Computed values

ordered Hf₁.₅Ti₀.₅AlC in #187; PET-MAD-S 1.6 (machine-learned potential); formation energy -0.79 eV/atom
TiNiSi in F-43m; PBE+SOC; volume 14.5 Å³/atom; vs observed: TiNiSi (Pnma): volume = 13.19 Å³/atom (diffraction)
SnZrSr₂O₆ in #83, -1% biaxial strain parallel to (001); DFT-PBE; hole mass (harmonic mean over directions) 1.140 m_e
Sb₂Se₂Te, atomically thin sheet; r2SCAN+D4; electron affinity 4.66 eV
Pd₂ZnMn in #47; DFT-PBEsol; density of states within about 0.2 eV of the Fermi level 0.312 states/eV per atom; mean Fermi velocity 6.298 10⁵ m/s; spin polarisation near the Fermi level -14.37 %; largest spin moment on one atom 3.911 μB
NiFe₄ in #69, -2% biaxial strain parallel to (001); DFT-PBEsol; lattice constant a 2.780 Å; lattice constant b 3.825 Å; lattice constant c 19.88 Å; density 8.863 g/cm³; mean distance to the nearest neighbour 2.364 Å; shortest distance from Ni to its first shell of neighbours 2.364 Å
NiLaO₃ in #167; WC; density of states within about 0.2 eV of the Fermi level 0.377 states/eV per atom; spin polarisation near the Fermi level -34.23 %; largest spin moment on one atom 0.348 μB
Al₂GaB₂As₅ in #44, -3% [100] uniaxial strain; DFT-HSE06; theoretical band gap 1.03 eV
α-tin(II) sulfide in #62, +1.2% biaxial strain parallel to (100); DFT (LDA); lowest optical phonon at the zone centre (negative if imaginary) 46.08 cm⁻¹
AlIn₂PAs₂ in #44; PET-OMat-S (machine-learned potential); volume 26.3 Å³/atom
ordered Hf₀.₂₅Ti₀.₇₅O₂ in #12; DFT (LDA); theoretical band gap 1.94 eV
ScN in P-6m2; DFT-PBE; energy relative to the rocksalt structure 516.8 meV/atom